{"compound": "Ge3Si3N8", "space_group": "R3", "method": "SevenNet-l3i5 (machine-learned potential)", "arithmetic mean of the Voigt and Reuss shear moduli [GPa]": 118.3, "isotropic Young's modulus in the Voigt–Reuss–Hill (VRH) scheme [GPa]": 299.1, "elastic stiffness coefficient c11 [GPa]": 401.4, "elastic stiffness coefficient c12 [GPa]": 133.0, "elastic stiffness coefficient c13 [GPa]": 102.4, "elastic stiffness coefficient c33 [GPa]": 427.4}
{"compound": "orthorhombic Cu8SbAs3", "space_group": "Amm2, orthorhombic", "method": "PBE", "cell length a [Å]": 3.863, "b [Å]": 7.774, "lattice constant c [Å]": 12.02, "ρ [g/cc]": 7.866, "average nearest-neighbor distance [Å]": 2.514}
{"compound": "cubic Y4Bi3Sb (yttrium bismuth antimonide)", "space_group": "Pm-3m, cubic", "method": "MACE-MPA-0 (machine-learned potential)", "remark": "without LO-TO splitting", "top zone-centre optical mode [cm⁻¹]": 148}
{"compound": "α-caesium lead iodide", "method": "revPBE", "cell volume per atom [Å3/atom]": 55.5, "observed": "CsPbI3 (Pnma): volume 47.46 Å³/atom (295 K, diffraction)"}
{"compound": "GeSi9", "space_group": "R3m", "system": "-1.5% biaxial strain in the (0001) plane", "method": "Tersoff (force field)", "strain energy [meV atom⁻¹]": 6.136, "half-trace of the in-plane stress tensor (compression negative) [GPa]": -3.285}
{"compound": "MoSSe", "system": "2D sheet, in-plane εxx = εyy = +2%", "method": "Stillinger-Weber (force field)", "strain energy [meV atom⁻¹]": 9.037, "mean in-plane stress (σxx + σyy)/2 (negative in compression) [N/m]": 2.303}
{"compound": "tetragonal GeSiO4", "space_group": "I-4m2, tetragonal", "method": "PBEsol", "remark": "without LO-TO splitting", "top zone-centre optical mode [cm⁻¹]": 863}
{"compound": "rhombohedral Ga4TeSe2S", "space_group": "R3m, rhombohedral", "method": "PBE+D3(BJ)", "enthalpy of formation [eV/atom]": -0.50}
{"compound": "alpha-PbO2-type SnO2", "space_group": "Pbcn", "method": "PET-OMAD-S (machine-learned potential)", "cell volume per atom [Å3/atom]": 11.9, "observed": "SnO2 (P42/mnm): volume 11.91 Å³/atom (diffraction)"}
{"compound": "trigonal PbSi3C4", "space_group": "P3m1, trigonal", "method": "PBE", "hole effective mass (harmonic mean over directions) [mₑ]": 0.599}
{"compound": "trigonal CoZnO2 (cobalt zinc oxide)", "space_group": "P3m1, trigonal", "system": "under biaxial strain of -3% in the (0001) plane", "method": "LDA", "remark": "not the ground state", "cell length a [Å]": 3.047, "lattice constant c [Å]": 5.324, "ρ [g/cc]": 6.064, "average nearest-neighbor distance [Å]": 1.902, "d_min(Co–first shell) [Å]": 1.891, "longest center-to-vertex distance in the Co coordination polyhedron [Å]": 1.925}
{"compound": "Mg2Si", "space_group": "Fm-3m", "method": "PBEsol", "arithmetic mean of the Voigt and Reuss shear moduli [GPa]": 46.16, "isotropic Young's modulus in the Voigt–Reuss–Hill (VRH) scheme [GPa]": 108.8, "elastic stiffness coefficient c11 [GPa]": 119.0, "elastic stiffness coefficient c12 [GPa]": 24.91, "elastic stiffness coefficient c44 [GPa]": 45.58, "Poisson's ratio (Voigt–Reuss–Hill average)": 0.178, "observed": "shear modulus 47.6 GPa (Voigt average from measured stiffnesses), Young's modulus 120 GPa (antifluorite), C11 121 GPa (300 K), C12 22 GPa, C44 46.4 GPa (sound velocities), Poisson's ratio 0.18"}
{"compound": "monoclinic HfVO4 (hafnium vanadium oxide)", "space_group": "Pc, monoclinic", "system": "alternating spin-up and spin-down (001) planes", "method": "r²SCAN", "remark": "doubtful: it includes the strain energy of another functional's geometry", "total energy referenced to the ferromagnetically initialised calculation [meV per V atom]": -7.40}
{"compound": "Co3Cu4", "space_group": "R-3m", "method": "PBEsol", "cell volume per atom [Å3/atom]": 10.9}
{"compound": "WTe2", "system": "sheet, +1% uniaxial strain in its plane, at right angles to a shortest lattice vector", "method": "PBE", "electronic density of states near the Fermi level (within about 0.2 eV) [states/eV per atom]": 0.178}
{"compound": "trigonal Mg4S2SeTe", "space_group": "P3m1, trigonal", "method": "HSE06", "computed Eg^dir [eV]": 2.219}
{"compound": "Al3AsP2", "space_group": "P3m1", "method": "PBEsol", "enthalpy of formation [eV/atom]": -0.52}
{"compound": "hexagonal Ta2AsP", "space_group": "P-6m2, hexagonal", "system": "+3% strain along the [11-20] axis, no transverse cell relaxation", "method": "SevenNet-0 (machine-learned potential)", "strain energy [meV atom⁻¹]": 10.20, "uniaxial tensile stress (negative in compression) [GPa]": 6.241}
{"compound": "layered LiCoO2", "space_group": "R-3m", "system": "+4.5% uniaxial strain along [0001]", "method": "PBEsol", "cell length a [Å]": 2.798, "lattice constant c [Å]": 14.42, "ρ [g/cc]": 4.989, "average nearest-neighbor distance [Å]": 1.965, "d_min(O–first shell) [Å]": 1.912, "longest center-to-vertex distance in the O coordination polyhedron [Å]": 2.125, "observed": "unstrained LiCoO2 (R-3m): density 5.03 g/cm³; unstrained LiCoO2 (layered rhombohedral, R-3m): a = 2.816, c = 14.053 Å (hexagonal setting, powder XRD)"}
{"compound": "tetragonal Cu2CN2", "space_group": "I4/mmm, tetragonal", "system": "(100) biaxial strain, ε∥ = -2.25%, ε⊥ = 0", "method": "GW (G0W0 from PBE)", "computed Eg^dir [eV]": 2.035}
{"compound": "L12 NbRu3", "space_group": "Pm-3m, cubic", "method": "PBEsol", "ρ [g/cc]": 11.52, "average nearest-neighbor distance [Å]": 2.723, "cell length a [Å]": 3.851, "mean distance d_avg of the 12 nearest atoms from the Ru site [Å]": 2.723}
{"compound": "InGaAlSb3", "space_group": "Imm2", "system": "+1.5% shear strain between [010] and [100]", "method": "HSE06@PBE", "computed Eg^dir [eV]": 0.840}
{"compound": "hexagonal intermetallic MoSn2", "space_group": "P6_222, hexagonal", "method": "PBE", "cell volume per atom [Å3/atom]": 19.9}
{"compound": "HfSSe", "system": "2D sheet, uniaxial strain of +0.8% parallel to the shortest primitive vector", "method": "PBE", "wavenumber of the lowest-lying optical phonon at the Brillouin zone centre (negative if imaginary) [cm⁻¹]": 95.66}